Simulation summary

Q: What does r2SCAN give for VSbO4 (I41md)?
A: The average volume per atom is 11.0 Å3/atom.

Task: estimate the HSE06 result for Ti4GaAlN2 (P-6m2).
Answer: average volume per atom 12.8 Å3/atom

Task: estimate the r2SCAN result for Nb5W3 (P4/mmm).
Answer: average volume per atom 17.1 Å3/atom

Q: What does r2SCAN+rVV10 give for Y3GaS2 (Cmcm)?
A: The average volume per atom is 21.8 Å3/atom.

Q: What does r2SCAN+rVV10 give for Sc5SbAs2 (Pnma)?
A: The average volume per atom is 21.0 Å3/atom.

Task: estimate the HSE06 result for MgTiN2 (R-3m).
Answer: average volume per atom 9.7 Å3/atom

Q: What does r2SCAN give for SrMn7O12 (Im-3)?
A: The average volume per atom is 10.1 Å3/atom.

Task: estimate the r2SCAN+rVV10 result for Hg7Cd8PtTe8S8 (P1).
Answer: average volume per atom 29.2 Å3/atom

Task: estimate the r2SCAN result for Th31Zr (Pm-3m).
Answer: average volume per atom 31.9 Å3/atom

Q: What does r2SCAN give for Rh26Pd39C (R-3) (no spin)?
A: The average volume per atom is 14.3 Å3/atom.

Q: What does r2SCAN give for Hf24Mo8C32O (Cm) (no spin)?
A: The average volume per atom is 11.9 Å3/atom.

Q: What does r2SCAN+U give for Mg2MnWO6 (R3)?
A: The average volume per atom is 10.9 Å3/atom.

Q: What does r2SCAN give for CrGe2 (P6222)?
A: The average volume per atom is 15.3 Å3/atom.

Task: estimate the r2SCAN+rVV10 result for B2 RuGa (Pm-3m).
Answer: average volume per atom 13.4 Å3/atom
Experimentally, RuGa (Pm-3m) has a volume of 13.64 Å³/atom (diffraction).

Task: estimate the HSE06 result for LaCoO3 (C2/c).
Answer: average volume per atom 11.3 Å3/atom
In experiments on it, the volume is 11.11 Å³/atom (diffraction).

Q: What does r2SCAN give for Sc5Ir19P12 (P-62m)?
A: The average volume per atom is 14.7 Å3/atom.

Q: What does r2SCAN give for ScAgGa (P-6m2)?
A: The average volume per atom is 18.4 Å3/atom.

Task: estimate the r2SCAN+U result for spinel ZnIn2O4.
Answer: average volume per atom 12.7 Å3/atom

Q: What does r2SCAN give for K4SrU3O12 (Im-3m)?
A: The average volume per atom is 16.5 Å3/atom.
Measurements on K4SrU3O12 (Im-3m) find a volume of 16.23 Å³/atom (diffraction).

Q: What does r2SCAN give for CaZr4Te2Se6 (C2/m)?
A: The average volume per atom is 28.2 Å3/atom.

Q: What does r2SCAN+rVV10 give for Cd3Ga2Te6 (C2)?
A: The average volume per atom is 32.8 Å3/atom.

Q: What does HSE06 give for ZnRh2O4 spinel?
A: The average volume per atom is 11.0 Å3/atom.
Experimentally, ZnRh2O4 (Fd-3m) has a volume of 11.12 Å³/atom (diffraction).

Task: estimate the r2SCAN result for Nd2Ni5Rh5 (Pmmm).
Answer: average volume per atom 15.3 Å3/atom

Task: estimate the r2SCAN result for Mg6Cu2In (Immm).
Answer: average volume per atom 19.7 Å3/atom